At the rVV10 level, the tin telluride SnTe$_2$ (R$\bar{3}$m, #166) (on the lattice of ZrTe2) (remark: without LO-TO splitting) shows a highest zone-center phonon frequency of 126 cm⁻¹.
According to GGA-PBEsol, C2 Li1 O2 (C2/m, #12) (remark: without LO-TO splitting) has a highest zone-center phonon frequency of 1831 cm⁻¹.
At the BLYP level, Cu2CdSnSe2S2 (Fmm2) shows a formation energy of -0.42 eV per atom.
According to r²SCAN, Nb$_6$RhPt intermetallic (Pm$\bar{3}$, #200) has a density of 10.36 g/cm³, a mean distance to the nearest neighbour of 2.646 Å, a lattice constant a of 5.157 Å, a mean distance from Pt to its 12 nearest neighbours of 2.885 Å and a mean distance from Rh to its 12 nearest neighbours of 2.880 Å.
At the GGA-PBEsol level, BaAu2P2 (I4/mmm) shows a density of states within about 0.2 eV of the Fermi level of 0.226 states/eV per atom.
According to G0W0+BSE, O4 Si1 Ti1 (Pmc2$_1$, #26) has a binding energy of the lowest direct exciton of 0.871 eV and a refractive index at 589 nm with excitons of 1.832.
At the PET-OMat-S (machine-learned potential) level, tetragonal SiS$_2$ shows a lowest optical phonon at the zone centre (negative if imaginary) of 107.9 cm⁻¹, a mean lattice thermal conductivity at 300 K of 11.59 W/(m K), a lattice thermal conductivity across the c axis at 300 K of 11.01 W/(m K), a lattice thermal conductivity along the c axis at 300 K of 12.73 W/(m K) and a mean lattice thermal conductivity at 300 K with a single isotope of each element of 11.75 W/(m K).
According to HISS, As3 Ga3 N1 Sb1 (Pmm2, #25) has a density of states within about 0.2 eV of the Fermi level of 0.270 states/eV per atom.
According to GGA-PBEsol, B1 Cs3 S3 (P6$_3$/m, #176) has a formation energy of -1.08 eV per atom.
According to r²SCAN+D3(BJ)-ATM, stannite Ag$_2$ZnSiS$_4$ has a theoretical smallest direct gap of 1.835 eV. Experimentally, Ag2ZnSiS4 (Pc) has an optical gap of 3.28 eV.
According to MACE-MPA-0 (machine-learned potential), the strontium copper silicide Sr$_2$CuSi (R3m, #160) has a formation energy of -0.32 eV per atom.
According to CAM-B3LYP, RbKSe (P4/nmm) has a theoretical band gap of 5.34 eV.
At the PET-OMat-S (machine-learned potential) level, Mg2PH (R-3m) (remark: doubtful: it relaxed to a cell whose proportions differ from the given one's by over 8%) shows a formation energy of -0.26 eV per atom.
According to GGA-PBEsol, the potassium silver telluride KAgTe (P6$_3$/mmc, #194) has an elastic constant C13 of 10.99 GPa, an elastic constant C33 of 23.40 GPa, an elastic constant C44 of 11.55 GPa, a Poisson's ratio (Hill average) of 0.255, a longitudinal speed of sound in a polycrystal of 3.137 km/s and a transverse speed of sound in a polycrystal of 1.799 km/s.
At the HSE level, the potassium ruthenium oxide KRuO$_3$ (P4/mmm, #123) shows a density of states within about 0.2 eV of the Fermi level of 0.563 states/eV per atom.
According to MACE-MPA-0 (machine-learned potential), As2 Bi1 Gd3 (P$\bar{3}$m1, #164) has a shear modulus (Hill average) of 36.66 GPa, a Young's modulus (Hill average) of 92.63 GPa, an elastic constant C11 of 109.5 GPa, an elastic constant C12 of 34.19 GPa, an elastic constant C13 of 50.47 GPa and an elastic constant C33 of 97.86 GPa.
At the rVV10 level, Pb3 Se1 Te2 (Immm, #71) (+2% biaxial strain in the (001) plane) shows a theoretical band gap of 0.40 eV.
According to r²SCAN-L, VRuIrPt (Pmmm) has a formation energy of -0.39 eV per atom.
At the HSEsol+SOC level, Ti$_2$PdNi$_3$Al$_2$ intermetallic (P$\bar{4}$m2, #115) (+4.5% shear strain between [001] and [100]) shows a density of states within about 0.2 eV of the Fermi level of 0.491 states/eV per atom, an energy relative to the unstrained cell of 4.577 meV/atom and a shear stress of 3.404 GPa.
According to r²SCAN, O1 Sc2 Se1 (R$\bar{3}$m, #166) has a density of 5.007 g/cm³, a mean distance to the nearest neighbour of 2.395 Å, a lattice constant a of 3.457 Å, a lattice constant c of 17.78 Å and a mean distance from the O site to its 6 nearest neighbours of 2.287 Å.
At the MACE-MPA-0+D3(BJ) (machine-learned potential) level, Br3 H2 I2 In1 (P1, #1) shows a volume of 32.8 Å³ per atom.
According to AM05+SOC, Bi1 Li1 O1 Se1 (P4/nmm, #129) (-2.25% biaxial strain in the (001) plane, other dimensions held) has a theoretical band gap of 1.27 eV.
According to rVV10, the titanium mercury chloride Ti$_2$HgCl$_4$ (C2/m, #12) (at 1.5 GPa) has a volume of 23.2 Å³ per atom.
According to r²SCAN0+SOC, the lanthanum aluminum indium oxide La$_2$AlInO$_6$ (P2$_1$/c, #14) has a theoretical band gap of 6.97 eV.
At the r²SCAN+D3(BJ)-ATM level, Mg2 O1 S5 Sc1 W1 (P1, #1) shows a density of states within about 0.4 eV of the Fermi level of 0.298 states/eV per atom and an energy of mixing from Mg2ScWO6 and Mg2ScWS6 in the R3 structure of 55.97 meV/atom.
At the AM05 level, Ge1 Si2 Ti2 V1 (Cmmm, #65) shows a density of states within about 0.2 eV of the Fermi level of 0.633 states/eV per atom.
At the PBEsol+D3(BJ) level, AlN (R3m) (-1.6% uniaxial strain along [0001]) shows a volume of 10.2 Å³ per atom. In the lab, unstrained AlN (P63mc) shows a volume of 10.43 Å³/atom (diffraction).
At the GGA-PBEsol level, RhNi$_2$Zn$_3$ intermetallic (P4/mmm, #123) shows an elastic constant C33 of 246.2 GPa, an elastic constant C44 of 117.3 GPa and a Poisson's ratio (Hill average) of 0.338.
At the r²SCAN level, Bi3 Sc1 Se4 Te2 (Cm, #8) (remark: doubtful: it includes the strain energy of another functional's geometry) shows a formation energy of -0.69 eV per atom.
At the r²SCAN+D3(BJ) level, RbCa2Cl5 (Immm) (remark: doubtful) shows a hole mass (harmonic mean over directions) of 2.458 m_e.
According to GGA-PBEsol, Ba2 Br2 C1 N2 (C2/m, #12) (-1.5% biaxial strain in the (001) plane, other dimensions held) has a lowest optical phonon at the zone centre (negative if imaginary) of 60.38 cm⁻¹, a mean electronic relative permittivity of 3.563 and a long-wavelength refractive index (mean over directions) of 1.887.
At the GGA-PBEsol level, CaCu$_2$Sn$_2$ intermetallic (C2/m, #12) shows a volume of 20.7 Å³ per atom.